Simulation summary

Formula	Space group	System	Functional	Result	experimental value
B2 CoHf	Pm-3m	on the lattice of CoIn	WC	density of states within about 0.2 eV of the Fermi level 1.081 states/eV per atom; mean Fermi velocity 3.808 10⁵ m/s; spin polarisation near the Fermi level -13.83 %; largest spin moment on one atom 0.488 μB	-
L10 CoPt	P4/mmm, No. 123	+1.2% uniaxial deformation along [110]	GGA-PBEsol	density of states within about 0.2 eV of the Fermi level 1.114 states/eV per atom; mean Fermi velocity 3.896 10⁵ m/s; spin polarisation near the Fermi level -61.94 %; largest spin moment on one atom 1.873 μB; energy relative to the unstrained cell 1.384 meV/atom; uniaxial stress, positive in tension 2.782 GPa	CoPt (P4/mmm): ordered moment = 1.7 μB (for Co, on a powder)